Simulation summary

BSe (space group Fmm2) by r2SCAN+rVV10 → unit cell dimension a 3.241 Å, unit-cell parameter b 14.53 Å, c-axis length 5.605 Å, theoretical density 4.518 g/cm³, mean distance to the closest neighbouring atom 1.900 Å
ordered PtSn₀.₅Si₀.₅ (space group No. 11) by MACE-MPA-0 (machine-learned potential) (remark: without LO-TO splitting) → maximum zone-center phonon frequency (no LO-TO splitting) 303 cm⁻¹
Si₆H₂₂N₂O₆P₂ (space group No. 14) by rVV10 → Hill shear modulus 5.61 GPa, E_VRH 14.29 GPa, ν (Hill average) 0.272
IrPu₂ (space group No. 189) by DFT-PBEsol (remark: doubtful: the result may have an error that comes from the set-up or the analysis) → mean first-shell distance at the Ir site 2.874 Å
GaInMgSiO₆ (space group No. 146) by HSE12s → effective mass of electrons 0.34 m_e
Pu4SeS3 (space group Pm-3m), +2.4% biaxial strain in the (001) plane, other dimensions held by SCAN+rVV10 → near-Fermi-level density of states (DOS, window half-width ≈ 0.2 eV) 3.416 states/eV per atom, spin polarization P close to the Fermi level 94.46 %, maximum site-projected spin moment 5.571 μ_B
C₈H₆Se₂ (space group No. 14) by r2SCAN+D4 → effective mass of electrons 2.33 m_e
Ga₈AuAg (space group No. 21) by DFT (LDA) → calculated E_gap 0.0 eV
Tl2SeCl4Br2 (space group I4/mmm), -1.5% biaxial strain in the (001) plane by DFT-r2SCAN (remark: doubtful) → reciprocal of the direction-averaged inverse hole effective mass 2.268 m_e
Co3Ni7 (space group Amm2) by PET-OMat-S (machine-learned potential) → incompressibility 189 GPa
GaAuMg₂Se₄ (space group No. 121) by PET-MAD-S 1.6 (machine-learned potential) (remark: without LO-TO splitting) → maximum zone-center phonon frequency (no LO-TO splitting) 283 cm⁻¹
Sn₃ZrSe₆Te₂ (space group No. 156), fixed ZrPt₃Se₆Te₂ cell by DFT (LDA) → near-Fermi-level density of states (DOS, window half-width ≈ 0.4 eV) 0.302 states/eV per atom
GaAu₂Mg₂ (space group No. 71) by r2SCAN+D4 (remark: doubtful: it includes the strain energy of another functional's geometry) → ΔEf -0.5 eV/atom
TaPt6Sn (space group P4/mmm) by SCAN+rVV10 → average volume per atom 15 Å^3/atom
Si₂GeO₆ (space group No. 21) by DFT-PBEsol → ΔEf -2.5 eV/atom
PtCo₂W (space group No. 119), (100)-layered antiferromagnetic order by DFT-r2SCAN (remark: doubtful: it includes the strain energy of another functional's geometry) → ΔE vs. the FM-initialized calculation 112.3 meV per Co atom
Rh₃Cr (space group No. 221), uniaxial [111] strain of +2.4% by PBEsol+DMFT → largest screened d-shell local moment in the paramagnetic phase 2.150 μ_B, max. instantaneous d moment 2.928 μ_B
Mo₃SnS₂Se₆ (space group No. 187) by r2SCAN+D3(BJ) → near-Fermi-level density of states (DOS, window half-width ≈ 0.4 eV) 0.187 states/eV per atom
β-cristobalite SiO2 (space group I-42d) by DFT-PBEsol (remark: without LO-TO splitting) → maximum zone-center phonon frequency (no LO-TO splitting) 1110 cm⁻¹ [experiment: SiO2 (rutile (stishovite), P42/mnm): highest zone-centre phonon 967 cm⁻¹ (Raman scattering)]
Al₂Mo₄CN (space group No. 162) by PET-OMat-S (machine-learned potential) (remark: without LO-TO splitting) → maximum zone-center phonon frequency (no LO-TO splitting) 639 cm⁻¹
AlCu₂Nb (space group No. 123) by DFT-PBEsol → incompressibility 160 GPa
Sr2AgHgBi2 (space group P3m1), +0.75% biaxial strain in the (0001) plane by DFT-r2SCAN → calculated E_gap 0.0 eV
Al₅Co₂Nb (space group No. 139) by PET-OMat-S (machine-learned potential) (remark: without LO-TO splitting) → maximum zone-center phonon frequency (no LO-TO splitting) 382 cm⁻¹
FeMn₅ (space group No. 8), biaxial ε∥ = +1.6%, (100) plane by HSEsol → near-Fermi-level density of states (DOS, window half-width ≈ 0.2 eV) 0.822 states/eV per atom